Computed values

formula	symmetry	case	measured	method	result
La2Sb	No. 62	-	La2Sb (I4/mmm): volume 32.32 Å³/atom (diffraction)	r2SCAN	volume 32.4 A^3/atom
ordered In0.2Ga0.8Sb	No. 44	(1 0 0) face, 6.6 Å thick	-	HSE06	calculated direct gap E_g,dir 0.775 eV